Calculated properties

Calculations on KEuGeS<sub>4</sub> (P2<sub>1</sub>, monoclinic) with optB86b-vdW (remark: without LO-TO splitting) yield a top zone-centre optical mode of 396 cm-1. Experiment gives ZrSiS (P4/nmm) a highest zone-centre phonon of 347 cm⁻¹ (tetragonal PbFCl-type, single crystal, 300 K, Raman spectroscopy). Calculations on ZrSiS (P4/nmm, tetragonal) with PET-OMAD, harmonic, on a structure that the potential relaxed and DFT didn't (remark: without LO-TO splitting) yield a top zone-centre optical mode of 358 cm-1. Experiment gives Mn3O4 (I41/amd) a highest zone-centre phonon of 660 cm⁻¹ (tetragonal spinel, single crystal, 300 K, Raman scattering). Calculations on tetragonal spinel Mn<sub>3</sub>O<sub>4</sub> with PET-OMat, harmonic, on a structure that the potential relaxed and DFT didn't (remark: without LO-TO splitting) yield a top zone-centre optical mode of 603 cm-1. In experiments on YbS (Fm-3m), the zone-centre TO phonon is 199 cm⁻¹ (IR). Calculations on rock-salt YbS (Fm-3m, cubic) with RPBE (remark: without LO-TO splitting) yield a top zone-centre optical mode of 195 cm-1. Measurements on LiYF4 (I41/a) find a highest zone-centre phonon of 447 cm⁻¹ (Raman). With r2SCAN, harmonic, we obtain for LiYF<sub>4</sub> (I4<sub>1</sub>/a, tetragonal) (remark: without LO-TO splitting) a top zone-centre optical mode of 473 cm-1. Experimentally, CuGaO2 (R-3m) has a highest zone-centre phonon of 729 cm⁻¹ (rhombohedral delafossite, Raman spectroscopy). Calculations on delafossite CuGaO<sub>2</sub> (R-3m, rhombohedral) with PBEsol (remark: without LO-TO splitting) yield a top zone-centre optical mode of 705 cm-1. Calculations on hexagonal CdSe with r2SCAN (remark: without LO-TO splitting) yield a top zone-centre optical mode of 184 cm-1. In experiments on CuInS2 (I-42d), the highest zone-centre phonon is 328 cm⁻¹ (infrared spectroscopy). Calculations on chalcopyrite CuInS<sub>2</sub> (I-42d, tetragonal) with revPBE+D3 (remark: without LO-TO splitting) yield a top zone-centre optical mode of 330 cm-1.